Q: What does TASK give for a substitutional P impurity at the S site (P_S) (site 3 of 7) in Zn2HgCd4S7 (space group Cm) (substitution level 1/21)?
A: The calculated width of the largest electronic gap close to E_F is 2.196 eV and the calculated E_LUMO − E_HOMO is 0.000 eV.

Task: estimate the HSE result for a substitutional Bi impurity at the Pb site (Bi_Pb) (site 2 of 3) in CdPbS2 (space group Cm) (dopant: Bi, 16.7%).
Answer: calculated width of the largest electronic gap close to E_F 1.488 eV and calculated E_LUMO − E_HOMO 0.000 eV

Task: estimate the HSE result for a substitutional Cd impurity at the Si site (Cd_Si) in Ba3SiO5 (space group I4/mcm) (substitution level 1/4).
Answer: calculated width of the largest electronic gap close to E_F 3.389 eV, calculated E_LUMO − E_HOMO 1.368 eV, cell spin magnetic moment 2 Bohr magnetons and highest spin magnetic moment among all atomic sites 0.819 Bohr magnetons

In experiments on undoped Ti2Sr3O7 (I4/mmm), the optical gap is 3.22 eV (taken as an indirect gap, at an unstated temperature, by photocurrent spectroscopy).
Q: What does B1WC give for a substitutional Sc impurity at the Ti site (Sc_Ti) in Ruddlesden–Popper Ti2Sr3O7 (space group I4/mmm) (substitution level 1/8) (remark: doubtful: the moment doesn't fit the electron count, so bands are partly filled on this k-mesh)?
A: The calculated width of the largest electronic gap close to E_F is 2.571 eV, the calculated E_LUMO − E_HOMO is 0.000 eV, the cell spin magnetic moment is 0.500 Bohr magnetons and the highest spin magnetic moment among all atomic sites is 0.105 Bohr magnetons.

Task: estimate the r²SCAN result for Zn5MgSe2Te4 (space group P3m1).
Answer: calculated width of the largest electronic gap close to E_F 1.254 eV and calculated E_LUMO − E_HOMO 1.254 eV

Q: What does HSE give for C substituting for P in Na3Sr3P2Sb (space group P31m) (1 in 6) (remark: doubtful)?
A: The calculated width of the largest electronic gap close to E_F is 0.836 eV.

Task: estimate the HSE result for a substitutional As impurity at the Se site (As_Se) in SnAuScS2Se (space group Cmcm) (substitution level 1/6).
Answer: calculated width of the largest electronic gap close to E_F 0.402 eV and calculated E_LUMO − E_HOMO 0.000 eV

Task: estimate the r²SCAN result for CaAsSe3 (space group P1).
Answer: calculated width of the largest electronic gap close to E_F 1.093 eV and calculated E_LUMO − E_HOMO 1.093 eV

Task: estimate the DD-RSH-CAM result for a neutral O vacancy in Cs2Sn2O3 (space group R-3m) (28-atom cell).
Answer: calculated width of the largest electronic gap close to E_F 1.721 eV and calculated E_LUMO − E_HOMO 1.721 eV

Task: estimate the GAM result for a 2D form of ZnYPS.
Answer: calculated width of the largest electronic gap close to E_F 1.529 eV and calculated E_LUMO − E_HOMO 1.529 eV

Task: estimate the r2SCAN+rVV10 result for Br substituting for S (site 8 of 10) in Hf2ZrTi2S10 (space group P3m1) (1 in 30) (remark: doubtful).
Answer: calculated width of the largest electronic gap close to E_F 0.203 eV

Measurements on GdNbO4 (C2/c) find an optical gap of 4.93 eV (from a fit that allows for excitons, at an unstated temperature, by diffuse reflectance, on a powder).
Task: estimate the GGA-PBEsol result for Br substituting for O (3-fold site) in GdNbO4 (space group C2/c) (1 in 16).
Answer: calculated width of the largest electronic gap close to E_F 2.832 eV and calculated E_LUMO − E_HOMO 0.069 eV

Q: What does BEEF-vdW give for Zn4HgMgTe6 (space group P3m1)?
A: The calculated width of the largest electronic gap close to E_F is 0.354 eV and the calculated E_LUMO − E_HOMO is 0.354 eV.

Q: What does r²SCAN give for neutral interstitial Ga (Ga_i) in ordered GaP0.5Sb0.5 (space group P1) (24-atom host supercell)?
A: The calculated width of the largest electronic gap close to E_F is 0.260 eV and the calculated E_LUMO − E_HOMO is 0.000 eV.

Q: What does HSE give for a substitutional Ti impurity at the Al site (Ti_Al) in 2H delafossite AlCuO2 (substitution level 1/18) (remark: doubtful)?
A: The calculated width of the largest electronic gap close to E_F is 2.339 eV.

Task: estimate the HSE result for a 2D form of SrHI.
Answer: calculated width of the largest electronic gap close to E_F 4.973 eV and calculated E_LUMO − E_HOMO 4.973 eV

Q: What does HSE give for a neutral Ag monovacancy (V_Ag) in AgPt2Se4 (space group P2/m) (28-atom host supercell) (remark: doubtful: the moment doesn't fit the electron count, so bands are partly filled on this k-mesh)?
A: The calculated width of the largest electronic gap close to E_F is 0.439 eV, the calculated E_LUMO − E_HOMO is 0.000 eV, the cell spin magnetic moment is 0.833 Bohr magnetons and the highest spin magnetic moment among all atomic sites is 0.283 Bohr magnetons.

Task: estimate the DD-RSH-CAM result for TlLuS2 (space group R-3m).
Answer: calculated width of the largest electronic gap close to E_F 1.966 eV and calculated E_LUMO − E_HOMO 1.966 eV

Task: estimate the HSE result for a neutral O monovacancy (V_O) (site 10 of 12) in TiFe3Bi3PbO12 (space group P1) (40-atom host supercell) (remark: not the ground state; doubtful).
Answer: calculated width of the largest electronic gap close to E_F 1.024 eV

Task: estimate the evGW0@r2SCAN result for ordered ZnS0.875Se0.125 (space group P-4m2).
Answer: calculated width of the largest electronic gap close to E_F 3.415 eV and calculated E_LUMO − E_HOMO 3.415 eV

Task: estimate the HSE result for Hg3Cd4Te7 (space group P1).
Answer: calculated width of the largest electronic gap close to E_F 0.754 eV and calculated E_LUMO − E_HOMO 0.754 eV

Q: What does HSE give for a neutral O interstitial in MgZn5O6 (space group P-4m2) (48-atom cell)?
A: The calculated width of the largest electronic gap close to E_F is 2.832 eV and the calculated E_LUMO − E_HOMO is 2.832 eV.

Task: estimate the LAK result for a substitutional Sb impurity at the Ge site (Sb_Ge) (site 1 of 2) in YGe2NbO8 (space group I-4m2) (substitution level 1/6) (remark: doubtful: the moment doesn't fit the electron count, so bands are partly filled on this k-mesh).
Answer: calculated width of the largest electronic gap close to E_F 1.599 eV and calculated E_LUMO − E_HOMO 0.000 eV

Experiment gives undoped BiTaO4 (P-1) a band gap of 3.06 eV (powder, UV-vis diffuse reflectance).
Task: estimate the r²SCAN result for Hf substituting for Ta (site 2 of 2) in BiTaO4 (space group P-1) (1 in 4).
Answer: calculated width of the largest electronic gap close to E_F 2.849 eV and calculated E_LUMO − E_HOMO 0.173 eV